DFT results

PET-OMAD-S (machine-learned potential) run on Au₂In₃Sb in R3m (remark: without LO-TO splitting) finished: highest-frequency Γ mode without LO–TO splitting = 129 cm⁻¹
MACE-MPA-0 (machine-learned potential) run on Ni₂PtPd in P4/mmm finished: bulk modulus B_0 = 200 GPa
PBE+U run on FeTiSbO₆ in P4₂nm finished: a = 4.690 angstrom, lattice constant c = 9.199 angstrom
r²SCAN run on HfZrN2 in P-6m2 finished: formation energy per atom = -1.96 eV per atom
LDA run on ordered Ga₁.₅Al₁.₅Sb₁.₅As₀.₅Bi in Cm, external pressure of 3 GPa finished: computed lowest direct band-gap energy E_dir = 0.645 eV
GGA-PBEsol run on In4SbAs3 in P-43m, +2% biaxial strain in the (001) plane finished: strain energy E_s = 4.104 meV per atom, average in-plane stress (tensile positive) = 1.266 GPa
GGA-PBE run on LiMg in P4/mmm finished: ρ_calc = 1.280 g/cm3, average nearest-neighbour interatomic distance = 2.976 angstrom, a = 3.391 angstrom, lattice constant c = 3.525 angstrom, mean bond length between the Mg site and its 12 nearest neighbours = 3.115 angstrom
GGA-PBEsol run on wurtzite boron nitride, +1.6% biaxial strain in (10-10), no Poisson relaxation finished: computed lowest direct band-gap energy E_dir = 7.994 eV; vs observed: BN (hexagonal (layered), P63/mmc): smallest direct gap 6.42 eV (film, 300 K, photocurrent excitation spectroscopy)
PET-OMAD-S+D3(BJ) (machine-learned potential) run on MoSSe in Cm finished: volume per atom = 17.5 A^3/atom
GGA-PBEsol run on ordered Na₀.₇₅Li₀.₂₅S in P3m1, biaxial ε_∥ = -1%, (0001) plane finished: strain energy E_s = 1.338 meV per atom, average in-plane stress (tensile positive) = -0.846 GPa
LDA run on CaCdO₂ in P4/mmm, biaxial ε_∥ = +3.6%, (001) plane (remark: without LO-TO splitting) finished: highest-frequency Γ mode without LO–TO splitting = 455 cm⁻¹
SevenNet-l3i5 (machine-learned potential) run on Zr₂N₂O in I4/mmm finished: wavenumber of the lowest-lying optical phonon at the Brillouin zone centre (negative if imaginary) = 157.8 cm⁻¹
GGA-PBE run on TiNb2Mo3N6 in P3m1, +6.75% shear strain between [11-20] and [1-100] finished: average DOS within approximately ±0.4 eV of the Fermi level = 0.423 states/eV per atom
GGA-PBE run on Sc2AlInN4 in Imma, at 6 GPa finished: computed bandgap = 0.64 eV
GFN1-xTB (tight binding) run on 2H-silicon carbide in P6₃mc, biaxial ε_∥ = +0.75%, (10-10) plane finished: volume per atom = 11.4 A^3/atom; vs observed: unstrained SiC (P63mc): volume 10.34 Å³/atom (diffraction)
SevenNet-l3i5 (machine-learned potential) run on Ca5Zn2O7 in C2/m finished: formation energy per atom = -2.45 eV per atom
PBE+U run on RbAgFeO₂ in Cccm finished: a = 9.881 angstrom, cell length b = 11.70 angstrom, lattice constant c = 6.199 angstrom
r²SCAN run on W₃PtS₂Se₆ in P3m1 finished: average DOS within approximately ±0.4 eV of the Fermi level = 0.216 states/eV per atom
PET-OMat-S (machine-learned potential) run on Se (selenium) in C2/m finished: volume per atom = 23.9 A^3/atom; vs observed: Se (P21/c): volume 28.47 Å³/atom (173 K, diffraction)
GGA-PBEsol run on Ta₃VN₄O₄ in Cm, under uniaxial strain of +3% in the [010] direction finished: volume per atom = 13.0 A^3/atom
LDA run on VTa₂CN₂ in P3m1 finished: average DOS within approximately ±0.2 eV of the Fermi level = 0.470 states/eV per atom
r²SCAN run on LaLuAl2O6 in P-3m1, +2.25% biaxial strain in the (11-20) plane finished: volume per atom = 12.6 A^3/atom
WC run on FeO (iron(II) oxide) in Fm-3m finished: computed bandgap = 0.00 eV
PET-OMat-S (machine-learned potential) run on In₆AlP₃Sb₄ in R3m, external pressure of 0.5 GPa (remark: without LO-TO splitting) finished: highest-frequency Γ mode without LO–TO splitting = 310 cm⁻¹